Computed values

DFT (r2SCAN) run on CdFeTa2O7 (Ima2, no. 46) finished: largest spin moment on one atom = 3.650 μB
revTPSS run on Hf3Zn (Pmm2, no. 25), on the lattice of Ti3Zn finished: calculated band gap = 0.00 eV
SevenNet-l3i5 (machine-learned potential) run on Sr2MnFeO6 (P4/mmm, no. 123) finished: volume = 11.9 Å³ per atom
DFT (PBE) run on CuAu-ordered Ga2PAs (remark: without LO-TO splitting) finished: highest zone-center phonon = 331 cm⁻¹
rev-vdW-DF2 run on Sn2SbTaO6 (Amm2, no. 38) finished: formation energy = -1.87 eV per atom
PBE+U run on Gd3Ru6B2Sn2 (P-62m, no. 189) finished: lattice constant a = 6.983 Å, lattice constant c = 5.621 Å
PBE+D3(BJ) run on ZrSiTe (P4/nmm, no. 129), -3% uniaxial strain along [110] finished: volume = 20.3 Å³ per atom; vs observed: unstrained ZrSiTe (P4/nmm): volume = 21.58 Å³/atom (diffraction)
DFT (r2SCAN) run on InNaO (P4/mmm, no. 123), -1.2% biaxial strain in the (001) plane finished: calculated band gap = 0.00 eV
DFT (r2SCAN) run on YGa2BN4 (P3m1, no. 156) finished: lowest optical phonon at the zone centre (negative if imaginary) = -131.1 cm⁻¹, mean electronic relative permittivity = 6.624
PBEsol+D3(BJ)+SOC run on AlGaNP (Pc, no. 7) finished: density of states within about 0.4 eV of the Fermi level = 0.070 states/eV per atom
DFT (PBEsol) run on Mn2ZrGeO6 (R3, no. 146) finished: magnetic moment = 0.00 μB per atom
DFT (PBEsol) run on TlInS2 (I4/mcm, no. 140), on the lattice of TlInSe2 (remark: without LO-TO splitting) finished: highest zone-center phonon = 319 cm⁻¹
DFT (PBE) run on Ni3CdGe4O8 (Pm, no. 6) (remark: not the ground state) finished: volume = 14.3 Å³ per atom
DFT (r2SCAN) run on WMoN2 (Pmma, no. 51) finished: lattice constant a = 5.735 Å, lattice constant b = 2.847 Å, lattice constant c = 4.931 Å, density = 12.70 g/cm³, mean distance to the nearest neighbour = 2.172 Å
PET-MAD-S 1.6 (machine-learned potential) run on LiPdGaH6 (P-31c) finished: shear modulus (Hill average) = 28.91 GPa, Young's modulus (Hill average) = 74.33 GPa, elastic constant C11 = 92.46 GPa, elastic constant C12 = 53.33 GPa, elastic constant C13 = 32.88 GPa, elastic constant C33 = 98.05 GPa
DFT (PBE) run on trigonal Te finished: lattice constant c = 5.954 Å, density = 6.149 g/cm³; vs observed: a = 4.456, c = 5.928 Å (293 K, selected value from a critical compilation), density = 6.23 g/cm³ (A8, X-ray)
DFT (r2SCAN) run on K4ZnP2 (R-3m, no. 166), +4.5% shear strain between [0001] and [1-100] finished: mean distance to the nearest neighbour = 2.818 Å, shortest distance from Zn to its first shell of neighbours = 2.195 Å, longest distance from Zn to its first shell of neighbours = 2.195 Å
GFN1-xTB (tight binding) run on CGeSi4 (Imm2, no. 44), -1.5% uniaxial strain along [100] finished: volume = 18.0 Å³ per atom
rev-vdW-DF2 run on Ge2SSe (Pmn2_1, no. 31) finished: formation energy = -0.31 eV per atom
DFT (PBE) run on MgCd2ZnO4 (P3m1, no. 156) finished: electron effective mass = 0.12 electron masses
DFT (PBE) run on KBiZr2O6 (Pmm2, no. 25) finished: volume = 14.8 Å³ per atom
DFT (PBEsol) run on W5Mo3 (P2, no. 3), at 16 GPa finished: density of states within about 0.2 eV of the Fermi level = 0.498 states/eV per atom
MACE-MPA-0 (machine-learned potential) run on alpha-CdIn2Se4, +0.5% biaxial strain in the (001) plane finished: energy relative to the unstrained cell = 0.191 meV/atom, mean in-plane stress, positive in tension = 0.199 GPa
DFT (PBEsol) run on Hf3NbN4 (Pm-3m, no. 221) finished: volume = 11.2 Å³ per atom